InGa2PSb2 (space group P3m1), at 4 GPa | DFT-PBEsol | volume: 26 Å³ per atom
orthorhombic Ti4N3O (space group Cmmm) | HSE03+SOC | volume: 9 Å³ per atom
monoclinic Na3LaAc2Te6 (space group C2/m) | TM | volume: 35 Å³ per atom
Hf3TaAs (space group Pm-3m) | DFT-PBEsol | volume: 23 Å³ per atom
cubic HfTiMoCu (space group F-43m) | MS1 | volume: 16 Å³ per atom
monoclinic ordered Zn0.5Cd0.5SnPAs (space group C2), +1% strain applied along the [001] axis | DFT-PBEsol | volume: 25 Å³ per atom
rhombohedral RhMg (space group R-3m) | DFT-PBEsol | volume: 15 Å³ per atom [measured: RhMg (Pm-3m): volume = 14.88 Å³/atom (diffraction)]
tetragonal MgCo2P2 (space group I4/mmm) | r2SCAN+rVV10 | volume: 12 Å³ per atom
wurtzite cadmium(II) telluride (space group P63mc) | PBEsol+D3(BJ) | volume: 33 Å³ per atom [measured: CdTe (F-43m): volume = 34.01 Å³/atom (diffraction)]
1T-niobium(IV) selenide, at p = 2 GPa | r2SCAN+D3(BJ) | volume: 21 Å³ per atom [measured: NbSe2 (P-6m2) at ambient pressure: volume = 22.24 Å³/atom (diffraction)]
rhombohedral CuInGe2O6 (space group R3) | SevenNet-0 (machine-learned potential) | volume: 11 Å³ per atom
RbSnInBr4Cl2 (space group C2) | DFT-HSE06 | volume: 38 Å³ per atom
trigonal Sr3Ag2Mg2P4 (space group P-3m1) | DFT-HSE06 | volume: 23 Å³ per atom
monoclinic PbSbO2I (space group P21/m) | DFT-HSE06 | volume: 25 Å³ per atom
rhombohedral ordered AlTe0.5Se0.25S0.25 (space group R3m) | PET-MAD-S 1.6+D3(BJ) (machine-learned potential) | volume: 27 Å³ per atom
Cs2La2SSe3 (space group P3m1), +0.75% biaxial strain in the (0001) plane | DFT-PBEsol | volume: 34 Å³ per atom
rhombohedral Mg6SeTe5 (space group R3), (10-10) plane strained biaxially by +1% | BEEF-vdW | volume: 34 Å³ per atom
rhombohedral Pb6SnTe7 (space group R-3m) | PET-MAD-S 1.6 (machine-learned potential) | volume: 35 Å³ per atom
Ruddlesden-Popper dibarium stannate | DFT-r2SCAN | volume: 16 Å³ per atom [measured: volume = 16.17 Å³/atom (diffraction)]
orthorhombic ordered HfSn0.5Ge0.5O4 (space group Cmmm) | vdW-DF3-opt2 | volume: 12 Å³ per atom
TiS (space group P63/mmc) | DFT-HSE06 | volume: 14 Å³ per atom [measured: volume = 15.18 Å³/atom (diffraction)]
rhombohedral Ti2AuC (space group R3m) | DFT-HSE06 | volume: 14 Å³ per atom
tetragonal ordered Na0.5Li0.5InTe2 (space group I-4) | DFT-r2SCAN | volume: 36 Å³ per atom
monoclinic KHClI (space group Pm), at p = 8 GPa | PBEsol+D3(BJ) | volume: 21 Å³ per atom